DFT results

With r2SCAN+D3(BJ), we obtain for Pt4SeS7 in Pm an atomic volume of 19.4 Å³ per atom.
Calculations on Fr4K2ICl5 in P-3m1 with HSE06 yield an atomic volume of 43.5 Å³ per atom.
With r2SCAN, we obtain for Pt<sub>3</sub>Cu in P4/mmm an atomic volume of 14.4 Å³ per atom.
Calculations on Ga2AlB2As5 in R3m with r2SCAN yield an atomic volume of 19.1 Å³ per atom.
With PET-OMAD-S (machine-learned potential), we obtain for AgPd<sub>3</sub>Zn<sub>2</sub>Si<sub>4</sub> in C2 an atomic volume of 16.1 Å³ per atom.
With r2SCAN, we obtain for zinc-blende ZnS in F-43m an atomic volume of 19.4 Å³ per atom. Measurements on it find a volume of 19.09 Å³/atom (diffraction).
Calculations on U2SbN2 in I4/mmm with PET-OMat-S (machine-learned potential) yield an atomic volume of 18.5 Å³ per atom. As measured, U2SbN2 (I4/mmm) has a volume of 18.70 Å³/atom (diffraction).
Calculations on Zr<sub>5</sub>C<sub>4</sub>N in Immm with r2SCAN yield an atomic volume of 12.9 Å³ per atom.
Calculations on CaYAuAg in F-43m with PBEsol yield an atomic volume of 22.7 Å³ per atom.
Calculations on KNbO<sub>3</sub> in R-3 with r2SCAN yield an atomic volume of 15.2 Å³ per atom. Measurements on KNbO3 (P4mm) find a volume of 12.98 Å³/atom (diffraction).
With PBEsol, we obtain for In<sub>3</sub>NPSb in Cm an atomic volume of 24.4 Å³ per atom.
With r2SCAN, we obtain for BaPd<sub>4</sub>Ge<sub>4</sub> in I4/m an atomic volume of 20.0 Å³ per atom.
Calculations on Mo<sub>8</sub>Cr in I4/mmm with PBEsol yield an atomic volume of 14.9 Å³ per atom.
Calculations on HfZr<sub>2</sub>O in C2 with PBEsol yield an atomic volume of 17.2 Å³ per atom.
Calculations on ZrSSe in Pmn21 with r2SCAN+D3(BJ)-ATM yield an atomic volume of 24.8 Å³ per atom.
Calculations on RuPt in R-3m with r2SCAN yield an atomic volume of 14.4 Å³ per atom.
With rVV10, we obtain for IrNiSe<sub>4</sub> in C2/m an atomic volume of 20.2 Å³ per atom.
Calculations on Ta<sub>2</sub>NbW<sub>3</sub>Mo<sub>6</sub> in Immm with PET-OMat-S (machine-learned potential) yield an atomic volume of 16.4 Å³ per atom.
Calculations on MgV<sub>2</sub>O<sub>5</sub> in Cmcm with Hartree-Fock yield an atomic volume of 12.7 Å³ per atom.
With PBEsol, we obtain for BaAu2 in I41/amd an atomic volume of 28.0 Å³ per atom. In experiments on BaAu2 (P6/mmm), the volume is 27.44 Å³/atom (diffraction).
Calculations on BiSe<sub>2</sub> in C2/m with rVV10 yield an atomic volume of 29.1 Å³ per atom.
With PET-MAD-S 1.6 (machine-learned potential), we obtain for ZnTiF6 in R-3 an atomic volume of 12.9 Å³ per atom.
With PET-OMAD-S (machine-learned potential), we obtain for ordered Al<sub>0.125</sub>Ga<sub>0.875</sub>B<sub>2</sub> in P6/mmm an atomic volume of 9.6 Å³ per atom.
Calculations on Ta5VNi2 in P-4m2 with r2SCAN yield an atomic volume of 15.7 Å³ per atom.